Q: What does PET-MAD-S 1.6 (machine-learned potential) give for tetragonal Pd8PI [P-4] (+1% [110] uniaxial strain)?
A: The mean atomic volume is 16.4 A^3/atom.

Task: estimate the PET-OMAD-S+D3(BJ) (machine-learned potential) result for orthorhombic Hf3GeO8 [Pmm2] (at 6 gigapascals).
Answer: mean atomic volume 10.3 A^3/atom

Task: estimate the GGA-PBEsol result for tetragonal ordered Ba0.5Sr0.5TiO3 [I4mm].
Answer: mean atomic volume 12.3 A^3/atom

Task: estimate the DFT-LDA result for cubic PbTiS3 [Pm-3m].
Answer: mean atomic volume 20.3 A^3/atom

Q: What does PET-MAD-S 1.6 (machine-learned potential) give for orthorhombic CsAuAgCl3 [Ama2]?
A: The mean atomic volume is 30.4 A^3/atom.

Task: estimate the GGA-PBEsol result for Ni2SiO4 [Fd-3m] (no spin).
Answer: mean atomic volume 9.1 A^3/atom
Experimentally, Ni2SiO4 (Fd-3m) has a volume of 9.30 Å³/atom (293 K, diffraction).

Task: estimate the r²SCAN result for monoclinic NaLi2Bi3S6 [C2/m].
Answer: mean atomic volume 22.4 A^3/atom

Task: estimate the PET-MAD-S 1.6 (machine-learned potential) result for tetragonal Ru2Si3 [P-4c2].
Answer: mean atomic volume 13.8 A^3/atom
Measurements on Ru2Si3 (P-4c2) find a volume of 13.47 Å³/atom (diffraction).

Task: estimate the GGA-PBEsol result for orthorhombic In2GaP2As [Imm2].
Answer: mean atomic volume 24.4 A^3/atom

Q: What does MACE-MPA-0 (machine-learned potential) give for monoclinic ordered Ge1.5Si1.5N4 [C2] (under biaxial strain of +2.25% in the (010) plane)?
A: The mean atomic volume is 11.0 A^3/atom.

Q: What does LAK give for monoclinic YGaAl2N4 [C2/m] (-1% [100] uniaxial strain) (remark: doubtful: it relaxed to a cell whose proportions differ from the given one's by over 8%)?
A: The mean atomic volume is 10.8 A^3/atom.

Task: estimate the r²SCAN result for monoclinic ordered PtPdGe0.5Si1.5 [Pm] (-1.5% [001] uniaxial strain).
Answer: mean atomic volume 15.2 A^3/atom

Task: estimate the GGA-PBEsol result for monoclinic CdPb3TeSe3 [Cm] (remark: doubtful).
Answer: mean atomic volume 29.6 A^3/atom

Q: What does SevenNet-0 (machine-learned potential) give for tetragonal ordered Sn0.5Si0.5O2 [I-4]?
A: The mean atomic volume is 19.0 A^3/atom.

Task: estimate the SevenNet-0+D3(BJ) (machine-learned potential) result for Mg4Zr2SnSiN8 [P1].
Answer: mean atomic volume 13.2 A^3/atom

Task: estimate the PET-OMat-S (machine-learned potential) result for trigonal VSi2C2Sn [P3m1].
Answer: mean atomic volume 13.9 A^3/atom